DFT results

zinc metagermanate (C2/c) by HISS+SOC → calculated E_gap 4.9 eV
CdCu2GeSeTe3 (Cm) by r2SCAN → lattice constant a 8.594 angstrom, unit-cell edge length b 8.612 angstrom, unit-cell edge length c 7.246 angstrom, density ρ 5.905 g/cm³, mean NN distance 2.514 angstrom, lattice parameter β (conventional cell) 125.8 °
Ti2AgAl8 (P4/mmm) by EAM (force field) → Voigt–Reuss–Hill shear modulus 25.21 GPa, aggregate Young's modulus Y (VRH) 67.68 GPa, elastic stiffness c11 94.63 GPa, elastic stiffness c12 59.53 GPa, elastic stiffness c13 60.43 GPa, elastic stiffness c33 93.93 GPa
As2GeTe4 (R-3m), biaxially strained by +2.4% in the (0001) plane by rVV10 → lowest ω_opt(Γ) (< 0 if imaginary) -87.80 cm⁻¹
ordered Si0.1Ge0.9 (Cm) by r2SCAN → density ρ 5.027 g/cm³, mean NN distance 2.434 angstrom, lattice constant a 13.24 angstrom, unit-cell edge length b 3.995 angstrom, unit-cell edge length c 9.782 angstrom, lattice parameter β (conventional cell) 119.5 °
Cu2Ti3 (I4/mmm), cell parameters taken from Zr3Cu2 by HSE06 → electronic density of states near the Fermi level (within about 0.2 eV) 0.835 states/eV per atom
chalcopyrite silver aluminum selenide by PBEsol → E_f -0.6 eV atom⁻¹
CuPt-ordered GaP0.5As0.5 (R3m), biaxially strained by -0.5% in the (0001) plane by MS0 → calculated E_gap 1.4 eV [measured: unstrained GaP0.5As0.5 (alloy, F-43m): band gap = 2.0 eV (300 K)]
ordered Sn0.5Ge1.5C (Cm) by mBEEF → electronic density of states near the Fermi level (within about 0.2 eV) 0.288 states/eV per atom
Ruddlesden-Popper strontium orthotitanate, biaxially strained by +1.5% in the (110) plane by rigid-ion Morse (force field) → strain energy 4.853 meV/atom, average in-plane stress (tensile positive) 3.638 GPa
CrMo2Ti (P4/mmm) by MS0 → calculated E_gap 0.0 eV
AlVO4 (Cmcm) by PBEsol → E_f -2.7 eV atom⁻¹
BaBr6CsSb (P312) by PET-OMAD-S (machine-learned potential) → B0 8 GPa
TaCoSi (F-43m) by AM05 → Voigt–Reuss–Hill shear modulus 121.8 GPa, aggregate Young's modulus Y (VRH) 307.7 GPa, elastic stiffness c11 377.4 GPa, elastic stiffness c12 136.0 GPa, elastic stiffness c44 122.6 GPa
HfSnZr (P4/nmm) by HSE06 → volume per atom 23 Å³/atom
HgPb3S4 (P-43m) by TPSS → volume per atom 34 Å³/atom
AuNi3Sr2Zn4 (Amm2) by HSE06 (remark: doubtful) → ΔE_mix vs. I4/mmm SrAu2Zn2 and I4/mmm SrNi2Zn2 -3.008 meV/atom
ordered In0.2Ga0.4Al0.4N (Cm) by r2SCAN0 → calculated lowest direct band-gap energy E_dir 3.840 eV
CaMgTl2Cl6 (R-3) by r2SCAN+rVV10+SOC → E_f -2.0 eV atom⁻¹
Sn3N4 (R-3m) by HSE06 → calculated E_gap 1.3 eV [measured: Sn3N4 (γ, spinel, Fd-3m): band gap = 1.55 eV]
GeLuTe3 (P-31m) by rVV10 → lowest ω_opt(Γ) (< 0 if imaginary) 35.73 cm⁻¹
MoTe8TiW2 (Pmm2) by rVV10 → volume per atom 27 Å³/atom
LiNa5O6 (Cm) by r2SCAN+D3(BJ) → conduction-band effective mass 1.05 m_0
Na2CdSiS2Se2 (Fmm2) by PBEsol (remark: doubtful) → direction-averaged hole mass mh (harmonic mean) 0.946 m_0
lithium hexafluoroantimonate (Fm-3m) by PBE0 → calculated lowest direct band-gap energy E_dir 8.247 eV
ordered K0.5Rb1.5PdH2 (Amm2), uniaxially strained by -0.8% along [010] by HSE06 → lattice constant a 6.086 angstrom, unit-cell edge length b 6.032 angstrom, unit-cell edge length c 12.79 angstrom, density ρ 3.624 g/cm³, mean NN distance 2.201 angstrom, shortest bond length from Pd to its first coordination sphere 1.691 angstrom
Hf2AlC (R3m) by PBEsol → B0 142 GPa
ordered Ge0.2Si0.8C (R3m) by PET-OMat-S+D3(BJ) (machine-learned potential) → Voigt–Reuss–Hill shear modulus 177.6 GPa, aggregate Young's modulus Y (VRH) 415.9 GPa, elastic stiffness c11 479.5 GPa, elastic stiffness c12 91.84 GPa, elastic stiffness c13 58.78 GPa, elastic stiffness c33 518.3 GPa
ordered Sc0.5In0.25Al0.25N (R3m), biaxially strained by +1.5% in the (0001) plane by PET-OMAD-S (machine-learned potential) → strain energy 6.640 meV/atom, average in-plane stress (tensile positive) 6.499 GPa
MgZrSb (P4/nmm) by HSE06 → calculated E_gap 0.0 eV
chalcopyrite In0.5Ga0.5P by MACE-MPA-0 (machine-learned potential) → total-energy difference E − E_P-4m2 -8.27 meV/atom
B2Co2Ta (I4/mmm), biaxially strained by -1.5% in the (110) plane by SevenNet-l3i5 (machine-learned potential) → volume per atom 10 Å³/atom